Compound & Space group & Functional & Remark & Result & measured \\
\hline
MgGa2PbAs4 & I-42m & hybrid DFT (HSE06) & - & calculated smallest direct gap 0.72 eV & - \\
BaSrLuBiO$_{6}$ & P2$_{1}$ & hybrid DFT (HSE06) & - & calculated smallest direct gap 3.87 eV; volumetric mass density 7.82 g/cm^3; decomposition energy (negative if stable) 11 meV/atom & - \\
LiCd$_{2}$InTe$_{4}$ & I$\bar{4}$2m & HSE06+D3 & - & calculated smallest direct gap 2.14 eV; volumetric mass density 5.54 g/cm^3; decomposition energy (negative if stable) -1 meV/atom & - \\
Cu$_{2}$Ga$_{2}$Te$_{3}$S & Fmm2 & hybrid DFT (HSE06) & - & calculated smallest direct gap 0.83 eV; calculated E$_{g}$ (with SOC) 0.53 eV & - \\
RaMnPF & P4/nmm & hybrid DFT (HSE06) & - & calculated smallest direct gap 2.01 eV & - \\
Cu$_{2}$In$_{2}$Te$_{3}$S & C2 & hybrid DFT (HSE06) & - & calculated smallest direct gap 1.02 eV; calculated E$_{g}$ (with SOC) 0.86 eV; volumetric mass density 5.70 g/cm^3; decomposition energy (negative if stable) 22 meV/atom & - \\
AgIn$_{2}$AsTe$_{2}$ & I$\bar{4}$m2 & PBE0 & - & calculated smallest direct gap 1.08 eV; volumetric mass density 5.76 g/cm^3; decomposition energy (negative if stable) 13 meV/atom & - \\
Bi2TiO5 & Cmc21 & PBE0 & - & calculated smallest direct gap 4.61 eV; volumetric mass density 7.10 g/cm^3; decomposition energy (negative if stable) -5 meV/atom & - \\
mullite-type Al$_{5}$O$_{6}$(BO$_{3}$) & - & hybrid DFT (HSE06) & - & calculated smallest direct gap 6.82 eV & - \\
BaHo$_{2}$NiO$_{5}$ & Immm & r2SCAN+U & 4f levels left out & calculated smallest direct gap 2.96 eV; calculated E$_{g}$ (with SOC) 2.70 eV & - \\
Na$_{4}$AgF$_{5}$ & Immm & hybrid DFT (HSE06) & - & calculated smallest direct gap 4.57 eV & - \\
ErAgO$_{2}$ & R$\bar{3}$m & hybrid DFT (HSE06) & 4f levels left out & calculated smallest direct gap 4.36 eV & - \\
zircon-type ScVO$_{4}$ & I4$_{1}$/amd & hybrid DFT (HSE06) & - & calculated smallest direct gap 4.25 eV; volumetric mass density 3.79 g/cm^3; decomposition energy (negative if stable) -18 meV/atom & optical gap = 3.49 eV (77 K, lowest band of the luminescence excitation spectrum), density = 3600 kg/m³ \\
BeSiAsP & Cc & hybrid DFT (HSE06) & - & calculated smallest direct gap 1.71 eV & - \\
Zn3BeTe4 & I-42m & r2SCAN0 & - & calculated smallest direct gap 3.72 eV; calculated E$_{g}$ (with SOC) 3.36 eV; volumetric mass density 5.54 g/cm^3; decomposition energy (negative if stable) 10 meV/atom & - \\
Sc$_{2}$MoO$_{6}$ & P321 & PBE0 & - & calculated smallest direct gap 4.66 eV; calculated E$_{g}$ (with SOC) 4.52 eV; volumetric mass density 4.50 g/cm^3; decomposition energy (negative if stable) 78 meV/atom & - \\
Al$_{5}$As$_{3}$S$_{3}$ & Cm & HSEsol & - & calculated smallest direct gap 2.32 eV; calculated E$_{g}$ (with SOC) 2.31 eV; volumetric mass density 3.13 g/cm^3; decomposition energy (negative if stable) 52 meV/atom & - \\
Ag$_{2}$SnTe$_{2}$S & Cmc2$_{1}$ & hybrid DFT (HSE06) & - & calculated smallest direct gap 0.66 eV & - \\
YCu$_{3}$Se$_{3}$ & R$\bar{3}$ & hybrid DFT (HSE06) & - & calculated smallest direct gap 2.06 eV; calculated E$_{g}$ (with SOC) 1.86 eV & YCu3Se3 (trigonal, P-3): band gap = 0.88 eV (thermal gap from conductivity) \\
Ag$_{2}$HgSiSe$_{2}$S$_{2}$ & C2 & hybrid DFT (HSE06) & - & calculated smallest direct gap 1.54 eV; calculated E$_{g}$ (with SOC) 1.37 eV & - \\
M-type LuTaO$_{4}$ & C2/c & hybrid DFT (HSE06) & - & calculated smallest direct gap 5.91 eV; calculated E$_{g}$ (with SOC) 5.74 eV; volumetric mass density 9.78 g/cm^3; decomposition energy (negative if stable) 8 meV/atom & LuTaO4 (phase not stated): density = 9.75 g/cm³ \\
ZnBeO$_{2}$ & I$\bar{4}$2d & hybrid DFT (HSE06) & - & calculated smallest direct gap 4.61 eV; volumetric mass density 4.91 g/cm^3; decomposition energy (negative if stable) 55 meV/atom & - \\
Y$_{3}$ScO$_{6}$ & R$\bar{3}$ & hybrid DFT (HSE06) & - & calculated smallest direct gap 6.26 eV & - \\
zircon-type ThSiO$_{4}$ & - & hybrid DFT (HSE06) & - & calculated smallest direct gap 7.09 eV; volumetric mass density 6.69 g/cm^3; decomposition energy (negative if stable) -16 meV/atom & density = 6.668 g/cm³ (thorite (zircon type), 298 K, X-ray diffraction) \\